DFT results

* rhombohedral MgZn4S4Se (No. 160), (0001)-plane biaxial strain: +3%: r2SCAN meta-GGA (remark: without LO-TO splitting) top optical phonon 378 cm⁻¹
* rhombohedral CaSnO3 (No. 148), uniaxial [11-20] strain of -3%, laterally clamped: CAM-B3LYP (remark: without LO-TO splitting) top optical phonon 669 cm⁻¹
* tetragonal Mg4AuTl (No. 97): r2SCAN meta-GGA (remark: without LO-TO splitting) top optical phonon 254 cm⁻¹
* rhombohedral HgZn4Te5 (No. 160), uniaxial [1-100] strain of +3%, laterally clamped: r2SCAN meta-GGA (remark: without LO-TO splitting) top optical phonon 189 cm⁻¹
* rhombohedral Ge3Si2 (No. 166), (0001)-plane biaxial strain: +1.5%: PET-OMAD-S (machine-learned potential) (remark: without LO-TO splitting) top optical phonon 455 cm⁻¹
* monoclinic BiSeBr (No. 11): HSE06+D3 (remark: without LO-TO splitting) top optical phonon 185 cm⁻¹ [observed: BiSeBr (Pnma): highest zone-centre phonon = 180 cm⁻¹ (film, Raman)]
* rhombohedral YScAl2O6 (No. 148): DFT (PBEsol) (remark: without LO-TO splitting) top optical phonon 680 cm⁻¹
* thortveitite (Sc2Si2O7), (100)-plane biaxial strain: +3%: r2SCAN+D3(BJ)-ATM (remark: without LO-TO splitting) top optical phonon 1157 cm⁻¹
* rhombohedral PdO2 (No. 166): MACE-MPA-0+D3(BJ) (machine-learned potential) (remark: without LO-TO splitting) top optical phonon 510 cm⁻¹
* tetragonal ZrIr2Zn (No. 123), (110)-plane biaxial strain: -0.75%: DFT (PBEsol) (remark: without LO-TO splitting) top optical phonon 232 cm⁻¹
* Al4P3As (P-4m2), +2% biaxial strain in the (001) plane: GFN1-xTB (tight binding) (remark: without LO-TO splitting) top optical phonon 404 cm⁻¹
* ZrAl3-type Pd3In (I4/mmm): DFT (PBEsol) (remark: without LO-TO splitting) top optical phonon 209 cm⁻¹
* Co2Al2Ge (P-3m1): SevenNet-0 (machine-learned potential) (remark: without LO-TO splitting) top optical phonon 328 cm⁻¹
* orthorhombic SiGe (No. 69), P = 3 GPa: DFT (PBEsol) (remark: without LO-TO splitting) top optical phonon 508 cm⁻¹ [observed: Si0.5Ge0.5 (diamond-type random alloy, Fd-3m): highest zone-centre phonon = 490 cm⁻¹ (film, 300 K, Raman scattering)]
* tetragonal AlGe2Sb (No. 122), (001) plane strained biaxially by +1.6%, remaining dimensions unchanged: DFT (PBEsol) (remark: without LO-TO splitting) top optical phonon 343 cm⁻¹
* trigonal HfTiGe2C4 (No. 156), lattice fixed to that of HfTiSi2C4: r2SCAN meta-GGA (remark: without LO-TO splitting) top optical phonon 823 cm⁻¹